Calculated properties

| Formula | Space group | lab value | Functional | Remark | ΔH_f [eV/atom] |
|---|---|---|---|---|---|
| VNiPtSi3 | No. 24 | - | AM05 | doubtful: it includes the strain energy of another functional's geometry | -0.43 |
| Bi2S2Se | No. 71 | - | DFT-LDA | doubtful: it includes the strain energy of another functional's geometry | -0.35 |
| Sn5PbO8 | No. 10 | - | SevenNet-0 (machine-learned potential) | doubtful: it relaxed to a cell whose proportions differ from the given one's by over 8% | -1.29 |
| Au3CuSn3 | R-3 | - | vdW-DF3-opt1 | doubtful: it includes the strain energy of another functional's geometry | -0.05 |
| HfMoS2TeSe | No. 44 | - | DFT (PBEsol) | - | -0.88 |
| Ta3AlC | No. 63 | - | SG4 | doubtful: it includes the strain energy of another functional's geometry | -0.48 |
| Hf2PtS2Se4 | Cm | - | rev-vdW-DF2 | - | -1.07 |
| NbNiGe | No. 62 | - | DFT (PBEsol) | - | -0.58 |
| YRhZn | No. 189 | - | HSE06 hybrid DFT | doubtful: it includes the strain energy of another functional's geometry | -0.83 |
| Ba2Zn6In | No. 164 | - | r2SCAN+SOC | - | -0.21 |
| Cd4Hg2MgZnTe8 | No. 1 | - | DFT (PBEsol) | - | -0.37 |
| CrClBr2 | No. 12 | - | r2SCAN+rVV10 | - | -1.38 |
| HP2-SiS2 | No. 14 | SiS2 (Ibam): formation enthalpy -250 kJ/mol, or -0.88 eV/atom (298 K, thermochemical tables) | DFT-LDA | doubtful: it includes the strain energy of another functional's geometry | -0.79 |
| BaSr2Cu3As3 | No. 155 | - | PET-MAD-S 1.6 (machine-learned potential) | - | -0.91 |
| Ge2SeTe | No. 26 | - | DFT-LDA | doubtful: it includes the strain energy of another functional's geometry | -0.08 |
| Mg2SnO4 | No. 36 | - | HSE06 hybrid DFT | - | -2.28 |
| LaTlSeTe | No. 160 | - | rSCAN | doubtful: it includes the strain energy of another functional's geometry | -1.50 |
| Ba2Sr3CaO6 | No. 5 | - | DFT (PBEsol) | - | -2.76 |
| HfNbSeSTe2 | No. 1 | - | MACE-MPA-0 (machine-learned potential) | doubtful: it includes the strain energy of another functional's geometry | -0.90 |
| RuPdSi4 | R-3m | - | PET-MAD-S 1.6 (machine-learned potential) | - | -0.28 |
| SnGeSe3 | No. 14 | - | r2SCAN+rVV10 | - | -0.36 |
| Sb4CuNiC2S4 | No. 8 | - | HSE06 hybrid DFT | - | 0.46 |
| Cu2Al2SSe3 | C2 | - | HSE06 hybrid DFT | - | -0.85 |
| FePd2Mn3Ni9 | Imm2 | - | PET-OMat-S (machine-learned potential) | - | -0.04 |